SnPtTe₄ (P2/m), -1.2% uniaxial strain along [010]; PBE; volume 29 Å³/atom
NaBiS₂ (I4₁/amd); LDA (VWN) (remark: doubtful: it includes the strain energy of another functional's geometry); energy relative to the P4/mmm structure -59.04 meV/atom
LiCuAl₂ (Fm3̄m), on the lattice of LiPdAl2; PBEsol; lowest optical phonon at the zone centre (negative if imaginary) 171.2 cm⁻¹
W, -1% biaxial strain in the (110) plane; PBEsol; volume 16 Å³/atom [experimental value: unstrained W (Im-3m): volume = 15.85 Å³/atom (diffraction)]
1T-HfSe₂; PBE+D3(BJ); formation energy -1.3 eV/atom
2H-AgCoO₂ (P6₃/mmc), +1.5% biaxial strain in the (0001) plane; HSE06 (remark: doubtful: the step to a band edge, which was taken from another method's bands, may not hold here); theoretical smallest direct gap 3.024 eV
In₆AlAs₇ (Cm), +1.6% uniaxial strain along [100]; PBEsol; volume 27 Å³/atom
Ti₃AlB (Pm3̄m); PBE; formation energy -0.4 eV/atom
In₂Ga₂Se₃Te (Cm), +2% biaxial strain in the (100) plane; PET-OMAD-S+D3(BJ) (machine-learned potential); volume 27 Å³/atom
TiPt₂SeTe₅ (P3m1); PBE+D3(BJ); density of states within about 0.2 eV of the Fermi level 0.417 states/eV per atom; spin polarisation near the Fermi level 55.14 %; largest spin moment on one atom 0.401 μB
NaRbSn₂I₆ (P4/mmm); PBE+D3(BJ) (remark: doubtful); lowest optical phonon at the zone centre (negative if imaginary) -37.80 cm⁻¹
SnHfO₂S (P4/mmm), at 2 GPa; PBE; volume 17 Å³/atom
PbSn (R-3m), +3% biaxial strain in the (10-10) plane; PW91; density of states within about 0.2 eV of the Fermi level 0.556 states/eV per atom; mean Fermi velocity 12.26 10⁵ m/s
AgCu2 (P-3m1); vdW-DF-cx; density of states within about 0.2 eV of the Fermi level 0.280 states/eV per atom; mean Fermi velocity 11.61 10⁵ m/s
TiAs (P6₃/mmc), started as P63/mmc; r2SCAN; elastic constant C33 217.6 GPa; elastic constant C44 119.6 GPa; Poisson's ratio (Hill average) 0.239; longitudinal speed of sound in a polycrystal 6.302 km/s; transverse speed of sound in a polycrystal 3.691 km/s; elastic Debye temperature 471.1 K
Al2NP (P3m1), -2% biaxial strain in the (0001) plane; r2SCAN; volume 14 Å³/atom